DFT results

Calculations on F4 K2 Sr1 (Pbam) with DFT-r2SCAN yield a computed Eg (direct) of 6.78 eV. Calculations on RbAg3Te2 (C2/m) with DFT-HSE06 yield a computed Eg (direct) of 1.01 eV, a computed Eg (with SOC) of 0.86 eV and a computed lowest direct bandgap including spin-orbit interaction of 0.86 eV. Calculations on F12 P2 Ra1 (P1) with DFT-HSE06 yield a computed Eg (direct) of 9.80 eV, a computed Eg (with SOC) of 9.81 eV and a computed lowest direct bandgap including spin-orbit interaction of 9.81 eV. Calculations on Ba1 Ce1 Cu1 Te3 (Cmcm) with DFT-HSE06 yield a computed Eg (direct) of 1.67 eV. With DFT-HSE06, we obtain for I4 Rb2 Te1 (I4/mmm) a computed Eg (direct) of 2.35 eV, a computed Eg (with SOC) of 2.22 eV and a computed lowest direct bandgap including spin-orbit interaction of 2.30 eV. With DFT-HSE06, we obtain for Cs2 Ni2 Rh1 S4 (Fmmm) a computed Eg (direct) of 1.37 eV. With GW (G₀W₀@r2SCAN), we obtain for ordered Hg₀.₅Cd₀.₅Te (P-4m2) a computed Eg (direct) of 0.73 eV, a QP weight at the VBM of 0.72, a Z factor at the conduction band edge of 0.75, a computed Eg (with SOC) of 0.49 eV and a computed lowest direct bandgap including spin-orbit interaction of 0.49 eV. Calculations on Ba1 Bi3 Na3 Sr2 (Amm2) with DFT-HSE06 yield a computed Eg (direct) of 0.89 eV, a computed Eg (with SOC) of 0.38 eV and a computed lowest direct bandgap including spin-orbit interaction of 0.38 eV. With DFT-HSE06, we obtain for C1 N4 O2 Rb1 (C2/c) a computed Eg (direct) of 2.48 eV and a computed Eg (with SOC) of 2.48 eV. With DFT-r2SCAN, we obtain for Cl2 F12 Sn7 (P-6) a computed Eg (direct) of 3.60 eV and a computed Eg (with SOC) of 3.29 eV. Calculations on ordered Cs₁.₅K₀.₅CdCl₄ (P-3m1) with DFT-HSE06 yield a computed Eg (direct) of 5.53 eV and a computed Eg (with SOC) of 5.49 eV. Calculations on Pb6 S5 Se1 (C2/m) with DFT-HSE06 yield a computed Eg (direct) of 0.79 eV, a computed Eg (with SOC) of 0.28 eV and a computed lowest direct bandgap including spin-orbit interaction of 0.28 eV. Calculations on F8 Hg1 Pb2 Sr1 (Pmmm) with DFT-HSE06 yield a computed Eg (direct) of 3.98 eV, a computed Eg (with SOC) of 3.88 eV and a computed lowest direct bandgap including spin-orbit interaction of 3.90 eV. With DFT-HSE06, we obtain for F6 Pb1 Ra2 (Immm) a computed Eg (direct) of 6.66 eV, a computed Eg (with SOC) of 5.80 eV and a computed lowest direct bandgap including spin-orbit interaction of 6.22 eV. With DFT-HSE06, we obtain for Ag1 Cl8 Ga2 Na1 (P-3) a computed Eg (direct) of 4.57 eV and a computed Eg (with SOC) of 4.47 eV. Calculations on C₁₄H₁₄N₄O₇ (P2₁) with DFT-HSE06 yield a computed Eg (direct) of 2.61 eV and a computed Eg (with SOC) of 2.61 eV. Calculations on Ge1 K2 O9 Si3 (P6₃/m) with DFT-r2SCAN yield a computed Eg (direct) of 5.49 eV. Calculations on RbLiUCl5 (C2/c) with DFT-HSE06 yield a computed Eg (direct) of 3.12 eV. With DFT-HSE06, we obtain for Br4 Ce1 Cl2 Cs2 (C2/m) a computed Eg (direct) of 2.64 eV and a computed Eg (with SOC) of 2.51 eV. With DFT-HSE06, we obtain for O6 Sc2 U1 (P4₂/mnm) a computed Eg (direct) of 3.85 eV, a computed Eg (with SOC) of 3.56 eV and a computed lowest direct bandgap including spin-orbit interaction of 3.63 eV. With DFT-HSE06, we obtain for Cl5 Pb2 Tl1 (P2₁/c) a computed Eg (direct) of 4.18 eV, a computed Eg (with SOC) of 3.68 eV and a computed lowest direct bandgap including spin-orbit interaction of 3.68 eV. Calculations on Bi2 Cl1 Ir1 Se4 (C2/m) with DFT-HSE06 yield a computed Eg (direct) of 1.22 eV, a computed Eg (with SOC) of 1.07 eV and a computed lowest direct bandgap including spin-orbit interaction of 1.17 eV. With DFT-HSE06, we obtain for Cl6 Cr1 Mn1 Tl1 (P312) a computed Eg (direct) of 2.80 eV and a computed Eg (with SOC) of 2.70 eV. Calculations on Br1 Ce1 N1 (P4/nmm) with DFT-HSE06 yield a computed Eg (direct) of 2.52 eV, a computed Eg (with SOC) of 2.39 eV and a computed lowest direct bandgap including spin-orbit interaction of 2.40 eV. Calculations on NpGeI6 (C2/m) with DFT-HSE06 yield a computed Eg (direct) of 1.57 eV. With r2SCAN+U+rVV10, we obtain for Cl6 Cs1 Na1 V1 (C2) a computed Eg (direct) of 1.09 eV. With DFT-HSE06, we obtain for Ba2 Bi1 O1 Rb1 (P4/mmm) a computed Eg (direct) of 0.52 eV and a computed Eg (with SOC) of 0.00 eV. With DFT-HSE06, we obtain for Mn3NpO6F2 (C2/m) a computed Eg (direct) of 1.96 eV. Calculations on tetradymite-type Sb₂Te₂Se (R-3m) with DFT-HSE06 yield a computed Eg (direct) of 0.35 eV and a computed Eg (with SOC) of 0.00 eV. Experimentally, it has a band gap of 0.34 eV (296 K, optical transmission). Calculations on Br8 Fe1 Li6 (I4/mmm) with DFT-HSE06 yield a computed Eg (direct) of 3.88 eV. With DFT-HSE06, we obtain for Cs2PbV2O7 (R-3m) a computed Eg (direct) of 4.50 eV, a computed Eg (with SOC) of 4.30 eV and a computed lowest direct bandgap including spin-orbit interaction of 4.34 eV. With DFT-HSE06, we obtain for WMo3Te2Se6 (P3m1) a computed Eg (direct) of 1.04 eV, a computed Eg (with SOC) of 0.86 eV and a computed lowest direct bandgap including spin-orbit interaction of 0.86 eV.